Simulation summary

| Crystal | Symmetry | Case | Functional | Remark | Result | lab value |
|---|---|---|---|---|---|---|
| cubic EuTiO₃ | - | - | LDA | - | elastic constant C33 403 GPa; elastic constant C44 97.4 GPa; elastic constant C66 97.4 GPa | C44 116.3 GPa (cubic perovskite, single crystal, 288 K, resonant ultrasound spectroscopy) |
| rhombohedral BiFeO₃ | R3c, rhombohedral | - | r2SCAN | - | spin moment of Fe 3.75 μB | ordered moment 3.8 μB (for Fe, approximate) |
| hexagonal Pr₃Ga₃Ge₂O₁₀S₃ | P6̄2c, hexagonal | - | rev-vdW-DF2 | - | volume 15.6 Å³ per atom | - |
| tetragonal nickel tantalum oxide NiTa₂O₆ | P4₂/mnm, tetragonal | - | r²SCAN+rVV10 | - | formation energy -2.74 eV per atom | - |
| cubic Ho-Ir compound HoIr | Pm3̄m, cubic | - | B3LYP | - | lattice constant a 3.433 Å | a = 3.383 Å (CsCl type) |
| monoclinic manganese boride MnB₄ | P2₁/c, monoclinic | - | vdW-DF2 | - | formation energy -0.17 eV per atom | - |
| trigonal europium cadmium phosphide EuCd₂P₂ | P3̄m1, trigonal | - | rVV10 | - | net magnetic moment 1.40 μB per atom | saturation moment per atom 1.38 μB (trigonal CaAl2Si2-type, 1.8 K, magnetometry) |
| hexagonal Fe₂(SeO₃)₃ | P6₃/m, hexagonal | - | r²SCAN0 | - | spin moment of Fe 4.06 μB | - |
| ZnAl2O4 spinel | Fd-3m | - | optB86b-vdW | - | formation energy -2.82 eV per atom | formation enthalpy -2067 kJ/mol (cubic) |
| orthorhombic CaTaO₂N | Pmc2₁, orthorhombic | on the r2SCAN structure | G0W0 from r²SCAN, plus r²SCAN's shift by spin-orbit coupling | - | calculated least direct gap 2.93 eV | CaTaO2N (alloy, Pnma): band gap 2.44 eV |
| Heusler Rh₂CuSn | - | - | PBE | - | volume 15.0 Å³ per atom | volume 14.51 Å³/atom (diffraction) |
| L21 Ru₂TiSi | - | - | B3LYP | - | volume 13.5 Å³ per atom | - |
| hcp Mg | P6₃/mmc, hexagonal | - | LDA | the same as without the splitting, since it has no polar mode | highest phonon at Γ with LO-TO splitting 258 cm⁻¹ | - |
| hexagonal LiIO₃ | - | - | RPBE | - | static dielectric constant 7.4 | static permittivity 6.6 (for longitudinal-wave transducer element) |
| Fe2B2O5 | P-1 | - | revPBE | - | formation energy -1.59 eV per atom | - |
| orthorhombic potassium chromium oxide K₂CrO₄ | Pnma, orthorhombic | - | vdW-DF-cx | without LO-TO splitting | highest zone-center phonon frequency 953 cm⁻¹ | - |
| fluorite-type HgF₂ | - | - | r²SCAN+D4 | - | lattice constant a 5.535 Å | a = 5.537 Å |
| Ba2ZrS4 | I4/mmm | on the r2SCAN+rVV10 structure | CAM-B3LYP | - | calculated band gap 4.05 eV | - |
| tetragonal TmNi₂B₂C | I4/mmm, tetragonal | - | PBE | - | lattice constant a 3.493 Å; lattice constant c 10.510 Å | a = 3.487, c = 10.586 Å (295 K, neutron diffraction) |
| Heusler Co₂FeSi | - | - | r²SCAN+D3 | - | spin moment of Co 1.53 μB; spin moment of Fe 3.09 μB | ordered moment 1.2 μB (L2_1 full Heusler, for Co, 300 K, XMCD at L2), ordered moment 2.6 μB (L2_1 full Heusler, for Fe, 300 K, XMCD at L2) |
| orthorhombic Al₂SiO₄(OH)₂ | Pnma, orthorhombic | - | LDA | - | lattice constant a 8.902 Å; lattice constant b 8.454 Å; lattice constant c 4.610 Å | - |
| EuMnO3 | Pnma | - | BEEF-vdW | - | net magnetic moment 0.61 μB per atom | - |
| MgB4 | Pnma | - | HSEsol | - | calculated band gap 0.68 eV | - |
| 1:2 ordered perovskite Ba₃MgTa₂O₉ | - | - | PBE0 | of the electrons alone, at long wavelengths | refractive index 2.01; birefringence 0.0210 | - |
| phenacite (Be₂SiO₄) | - | - | r²SCANh | - | electronic permittivity 2.69 | - |
| monoclinic potassium indium sulfide KInS₂ | C2/c, monoclinic | - | revTPSS | - | formation energy -0.99 eV per atom | - |
| CuF | F-43m | - | revPBE | - | lattice constant a 4.959 Å | - |
| tetragonal KBH₄ | - | - | HSE06 | - | formation energy -0.42 eV per atom | KBH4 (Fm-3m): formation enthalpy -0.39172 eV/atom |
| MAX-phase Ti₂GeC | - | - | r²SCAN0 | - | lattice constant a 3.049 Å; lattice constant c 12.924 Å | a = 3.078, c = 12.934 Å (298 K) |
| Rh2FeSn | I4/mmm | on the r2SCAN structure | RPA | - | cohesive energy 5.15 eV per atom | - |
| ScCu2 | I4/mmm | - | LAK | - | lattice constant a 3.312 Å; lattice constant c 8.537 Å | - |
| tellurobismuthite (Bi₂Te₃) | - | - | vdW-DF-cx | - | formation energy -0.21 eV per atom | formation enthalpy -17.9 kcal/mol (298 K, EMF) |